Task: estimate the PET-MAD-S 1.6 (machine-learned potential) result for SrB6 in Pm-3m.
Answer: v_L (polycrystal) 8.905 km s⁻¹, aggregate shear-wave velocity V_S 5.549 km s⁻¹ and θ_D from the mean sound velocity 832.0 K
In experiments on it, the Debye temperature is 889 K.

Task: estimate the DFT (PBEsol) result for Cr3Si-type V3Ge (uniaxially strained by +0.5% along [110]).
Answer: DOS within ~0.2 eV of E_F 1.545 states/eV per atom, elastic strain energy -0.087 meV/atom and longitudinal stress in uniaxial tension (+) or compression (−) 0.319 GPa

Task: estimate the optPBE-vdW result for LaFe2AlO6 in P4/mmm.
Answer: cell volume per atom 11.1 Å^3/atom

Q: What does DFT (r2SCAN) give for NiAs-type NbS in P63/mmc (at 5 GPa)?
A: The cell volume per atom is 15.2 Å^3/atom.
Experiment gives NbS (P63/mmc) at ambient pressure a volume of 15.42 Å³/atom (diffraction).

Q: What does r2SCAN+rVV10 give for CdTeMoO6 in P-421m (+3% [110] uniaxial strain, lateral dimensions fixed)?
A: The mean nearest-neighbour (NN) spacing is 1.864 Å, the shortest center-to-vertex distance in the Mo coordination polyhedron is 1.712 Å and the d_max from Mo to its first coordination shell is 1.883 Å.

Q: What does PET-OMat-S (machine-learned potential) give for Y4Zn3Ga in R-3m (uniaxially strained by +3.6% along [1-100])?
A: The cell volume per atom is 23.3 Å^3/atom.

Q: What does OFR2 give for SbBi3 in Im-3m?
A: The reflectance at 589 nm is 97.10 %, the n(589 nm) is 0.222, the extinction coefficient κ (λ = 589 nm) is 5.390, the n(193 nm) is 1.460 and the extinction coefficient κ (λ = 193 nm) is 2.299.

Q: What does DFT (PBEsol) give for CrAu2Ni in I-4m2 (in the CrPt2Ni lattice)?
A: The mean nearest-neighbour (NN) spacing is 2.625 Å and the average distance from the Au site to its 12 nearest neighbors is 2.653 Å.

Task: estimate the hybrid DFT (HSE06) result for LaYO3 in Imma (+1% (100) biaxial strain).
Answer: electron effective mass 0.64 m_0

Q: What does r2SCAN+rVV10 give for PbAs2S4 in R-3m?
A: The electron effective mass is 0.23 m_0.

Q: What does DFT (PBEsol) give for CuAu-type NbIr (uniaxially strained by -2% along [001])?
A: The reflectance at 589 nm is 55.41 %, the n(193 nm) is 1.219 and the extinction coefficient κ (λ = 193 nm) is 2.659.

Task: estimate the PBEsol+SOC result for D03 Fe3Al ((111) in-plane biaxial strain of +2%, no out-of-plane cell relaxation).
Answer: DOS within ~0.2 eV of E_F 0.904 states/eV per atom, largest atomic spin magnetic moment 2.363 Bohr magnetons and maximum absolute m_orb over all atomic sites 0.066 Bohr magnetons
In the lab, unstrained Fe3Al (D03, Fm-3m) shows an ordered moment of 1.46 μB (for Fe, Fe1 site).